At the PBE+D3 level, a 2D form of Ga2In4SSe5 (remark: doubtful) shows an E_vac − E_CBM of 3.98 eV.
According to PBE, CGe3PbSi3 (space group R3m) has a mean density of states in a window of roughly ±0.2 eV centred on EF of 0.270 states/eV per atom.
According to MEAM (force field), CoPd (space group R-3m) has an atomic volume of 13.2 Å3/atom.
According to PBE+U, FeZn2As2O8 (space group P21/c) has a unit-cell edge length a of 5.360 angstrom, a b-axis length of 8.671 angstrom, a cell parameter along the c axis of 9.088 angstrom and a conventional unit cell angle β of 119.9 degrees.
According to SCAN, molybdenum vanadium selenide (MoVSe4) (space group Pc) has a net spin moment of 0.28 μ_B/atom.
According to PBEsol, hafnium titanium nickel silicide (HfTi2NiSi4) (space group Pm) has an atomic volume of 14.8 Å3/atom.
According to PET-OMat-S (machine-learned potential), tantalum tungsten molybdenum phosphide (TaWMo2P4) (space group Pmm2) (biaxial ε∥ = +0.8%, (001) plane) has an E_strain of 2.560 meV atom⁻¹ and an average in-plane stress (tensile positive) of 3.395 GPa.
According to PBEsol, cerium zirconium oxide (Ce3ZrO8) (space group P4/mmm) (relaxed from P4/mmm) has a calculated Eg of 1.92 eV.
At the PBE level, GeO4Zr (space group P2_1/m) shows a unit-cell edge length a of 5.628 angstrom, a b-axis length of 3.715 angstrom, a cell parameter along the c axis of 7.042 angstrom, a volumetric mass density of 5.260 g/cc, an average nearest-neighbor distance of 1.857 angstrom and a conventional unit cell angle β of 102.3 degrees.
According to PBEsol, magnesium phosphide (Mg3P2) (space group P-3m1) has an atomic volume of 19.2 Å3/atom. Experiment gives Mg3P2 (Pn-3m) a volume of 20.75 Å³/atom (diffraction).
At the MACE-MPA-0 (machine-learned potential) level, InAl3O6 (space group Cm) shows a heat of formation of -2.74 eV per atom.
According to MACE-MPA-0 (machine-learned potential), GeIr4Si3 (space group R3) has a lowest zone-center optical phonon frequency (negative if imaginary) of 94.63 cm^-1.